## Al5N2P2As in Imm2
r2SCAN results
lattice constant a: 3.630 Å
lattice parameter b: 3.631 Å
lattice parameter c: 24.37 Å
calculated density: 3.099 g/cm3
average distance from each atom to its closest neighbor: 2.162 Å

## HgZn2SeTe2 in Imm2, -0.5% uniaxial strain along [010]
HSE06 results
lattice constant a: 4.330 Å
lattice parameter b: 4.333 Å
lattice parameter c: 18.53 Å
calculated density: 6.359 g/cm3
average distance from each atom to its closest neighbor: 2.615 Å
shortest Hg–X distance (X in the first shell): 2.685 Å

## MgCdO2 in R-3m
r2SCAN results
lattice constant a: 3.139 Å
lattice parameter c: 15.72 Å
calculated density: 6.267 g/cm3
average distance from each atom to its closest neighbor: 2.192 Å

## Ga7AlN8 in P3m1
r2SCAN results
lattice constant a: 3.173 Å
lattice parameter c: 20.64 Å
calculated density: 5.784 g/cm3
average distance from each atom to its closest neighbor: 1.934 Å

## tungsten oxide (WO3) in P-421m
HSE06 results
lattice constant a: 7.542 Å
lattice parameter c: 3.900 Å
calculated density: 6.943 g/cm3
avg. distance from W to its 6 NNs: 1.922 Å
measured: WO3 (P21/c): density = 7.16 g/cm³ (crystalline, approximate)

## BaSr5Si2O10 in Fmm2, (001)-plane biaxial strain: -3.6%
r2SCAN results
lattice constant a: 9.471 Å
lattice parameter b: 10.46 Å
lattice parameter c: 10.33 Å
calculated density: 5.138 g/cm3
average distance from each atom to its closest neighbor: 2.003 Å
shortest Si–X distance (X in the first shell): 1.620 Å

## cesium gold cadmium iodide (Cs2AuCdI) in P4/nmm, under 2 GPa
PBEsol results
lattice constant a: 4.892 Å
lattice parameter c: 15.21 Å
calculated density: 6.407 g/cm3
average distance from each atom to its closest neighbor: 3.283 Å
shortest Au–X distance (X in the first shell): 2.812 Å
longest Au bond length in the first coordination shell: 2.812 Å

## wurtzite ZnSe in P63mc
r2SCAN results
lattice constant a: 3.999 Å
lattice parameter c: 6.571 Å
calculated density: 5.267 g/cm3
average distance from each atom to its closest neighbor: 2.453 Å
avg. distance from Zn to its 4 NNs: 2.454 Å
measured: a = 4.003, c = 6.54 Å (single crystal), density = 5.26 g/cm³ (wurtzite, 300 K)

## calcium oxide (CaO2) in Immm, (100)-plane biaxial strain: -2.25%
r2SCAN results
lattice constant a: 4.089 Å
lattice parameter b: 4.091 Å
lattice parameter c: 4.478 Å
calculated density: 3.195 g/cm3
average distance from each atom to its closest neighbor: 1.790 Å
shortest O–X distance (X in the first shell): 1.504 Å
measured: unstrained CaO2 (I4/mmm): density = 3.23 g/cm³

## intermetallic Ag2GaSn in P4/mmm
r2SCAN results
lattice constant a: 4.247 Å
lattice parameter c: 4.301 Å
calculated density: 8.650 g/cm3
average distance from each atom to its closest neighbor: 3.003 Å

## ordered InP0.5As0.5 in R3m, (0001)-plane biaxial strain: +2%
r2SCAN results
lattice constant a: 4.332 Å
lattice parameter c: 41.16 Å
calculated density: 4.997 g/cm3
average distance from each atom to its closest neighbor: 2.602 Å
shortest In–X distance (X in the first shell): 2.564 Å
longest In bond length in the first coordination shell: 2.650 Å

## gallium aluminum antimonide (GaAl2Sb3) in P3m1, under 8 GPa
r2SCAN results
lattice constant a: 4.201 Å
lattice parameter c: 10.29 Å
calculated density: 5.165 g/cm3
average distance from each atom to its closest neighbor: 2.569 Å
shortest Al–X distance (X in the first shell): 2.573 Å
longest Al bond length in the first coordination shell: 2.581 Å

## GeS in P21/m
rVV10 results
lattice constant a: 4.244 Å
lattice parameter b: 3.795 Å
lattice parameter c: 5.708 Å
calculated density: 3.969 g/cm3
average distance from each atom to its closest neighbor: 2.509 Å
conventional unit cell angle β: 107.7 degrees
measured: GeS (amorphous): density = 3.31 g/cm³ (red-brown form, specific gravity)

## Sr2SeH2 in P-3m1
HSE06 results
lattice constant a: 4.304 Å
lattice parameter c: 7.032 Å
calculated density: 3.771 g/cm3
average distance from each atom to its closest neighbor: 2.621 Å

## BaYSe2F in P4/mmm, (001)-plane biaxial strain: -1%
r2SCAN results
lattice constant a: 5.532 Å
lattice parameter c: 4.365 Å
calculated density: 5.011 g/cm3
average distance from each atom to its closest neighbor: 2.684 Å
shortest Y–X distance (X in the first shell): 2.183 Å
longest Y bond length in the first coordination shell: 2.183 Å

## Ba2In2O5 in I-42m
r2SCAN results
lattice constant a: 5.811 Å
lattice parameter c: 9.267 Å
calculated density: 6.202 g/cm3
average distance from each atom to its closest neighbor: 2.188 Å
avg. distance from In to its 5 NNs: 2.147 Å

## Zr2PSe2 in C2/m
r2SCAN+D3(BJ) results
lattice constant a: 6.460 Å
lattice parameter b: 3.730 Å
lattice parameter c: 9.477 Å
calculated density: 5.545 g/cm3
average distance from each atom to its closest neighbor: 2.656 Å
avg. distance from Zr to its 6 NNs: 2.662 Å

## Ag2ScF5 in Immm, at 6 GPa
r2SCAN results
lattice constant a: 3.991 Å
lattice parameter b: 5.481 Å
lattice parameter c: 9.683 Å
calculated density: 5.577 g/cm3
average distance from each atom to its closest neighbor: 2.090 Å
shortest F–X distance (X in the first shell): 1.985 Å

## In2Al3As5 in I-4m2
HSE06 results
lattice constant a: 4.132 Å
lattice parameter c: 29.28 Å
calculated density: 4.553 g/cm3
average distance from each atom to its closest neighbor: 2.504 Å
shortest As–X distance (X in the first shell): 2.474 Å
longest As bond length in the first coordination shell: 2.617 Å

## Cd4SSe2Te in Pmm2
r2SCAN results
lattice constant a: 4.380 Å
lattice parameter b: 4.381 Å
lattice parameter c: 12.27 Å
calculated density: 5.413 g/cm3
average distance from each atom to its closest neighbor: 2.648 Å

## CuAuSn in I4/mmm, +1.5% biaxial strain in the (001) plane
r2SCAN results
lattice constant a: 4.181 Å
lattice parameter c: 12.58 Å
calculated density: 11.45 g/cm3
average distance from each atom to its closest neighbor: 2.682 Å
shortest Cu–X distance (X in the first shell): 2.653 Å
longest Cu bond length in the first coordination shell: 2.957 Å

## intermetallic Ti2W in I4/mmm, (001)-plane biaxial strain: -1.5%
r2SCAN results
lattice constant a: 3.175 Å
lattice parameter c: 9.748 Å
calculated density: 9.450 g/cm3
average distance from each atom to its closest neighbor: 2.692 Å
shortest Ti–X distance (X in the first shell): 2.692 Å
longest Ti bond length in the first coordination shell: 3.388 Å

## InAl2N3 in Imm2, +1% biaxial strain in the (010) plane
r2SCAN results
lattice constant a: 3.243 Å
lattice parameter b: 9.665 Å
lattice parameter c: 4.624 Å
calculated density: 4.830 g/cm3
average distance from each atom to its closest neighbor: 1.931 Å
shortest In–X distance (X in the first shell): 2.146 Å

## intermetallic YPdZn4 in R3m
r2SCAN results
lattice constant a: 5.157 Å
lattice parameter c: 12.95 Å
calculated density: 7.629 g/cm3
average distance from each atom to its closest neighbor: 2.721 Å

## Sn3SiGe4 in Cm
r2SCAN results
lattice constant a: 14.13 Å
lattice parameter b: 4.221 Å
lattice parameter c: 7.347 Å
calculated density: 5.190 g/cm3
average distance from each atom to its closest neighbor: 2.531 Å
conventional unit cell angle β: 99.92 degrees

## magnesium carbide (MgC2) in P42/mnm
r2SCAN results
lattice constant a: 3.936 Å
lattice parameter c: 4.934 Å
calculated density: 2.099 g/cm3
average distance from each atom to its closest neighbor: 1.550 Å
avg. distance from Mg to its 2 NNs: 2.161 Å
measured: a = 3.934, c = 5.021 Å (powder, diffraction), density = 2.1 g/cm³ (tetragonal)

## CaHe2TiF6 in Fm-3m
r2SCAN results
lattice constant a: 8.251 Å
calculated density: 2.482 g/cm3
average distance from each atom to its closest neighbor: 2.120 Å

## Ga5N2As2Sb in R3m, (0001)-plane biaxial strain: -1%
r2SCAN results
lattice constant a: 3.715 Å
lattice parameter c: 47.02 Å
calculated density: 5.745 g/cm3
average distance from each atom to its closest neighbor: 2.172 Å
shortest As–X distance (X in the first shell): 2.344 Å
longest As bond length in the first coordination shell: 2.471 Å

## TiCu2 in Cmcm
r2SCAN results
lattice constant a: 7.918 Å
lattice parameter b: 4.523 Å
lattice parameter c: 4.376 Å
calculated density: 7.415 g/cm3
average distance from each atom to its closest neighbor: 2.561 Å

## platinum aluminum silicide (Pt5AlSi) in P4/mmm
r2SCAN results
lattice constant a: 3.905 Å
lattice parameter c: 6.916 Å
calculated density: 16.22 g/cm3
average distance from each atom to its closest neighbor: 2.538 Å

## Ti2Sn in P63/mmc, at 8 GPa
r2SCAN results
lattice constant a: 4.642 Å
lattice parameter c: 5.508 Å
calculated density: 6.929 g/cm3
average distance from each atom to its closest neighbor: 2.705 Å
shortest Sn–X distance (X in the first shell): 2.680 Å
longest Sn bond length in the first coordination shell: 3.013 Å
measured: Ti2Sn (P63/mmc) at ambient pressure: a = 4.653, c = 5.7 Å (diffraction)

## zirconium aluminum nitride (Zr2AlN) in C2/m
r2SCAN results
lattice constant a: 5.610 Å
lattice parameter b: 3.237 Å
lattice parameter c: 7.470 Å
calculated density: 5.649 g/cm3
average distance from each atom to its closest neighbor: 2.447 Å
avg. distance from Al to its 12 NNs: 3.114 Å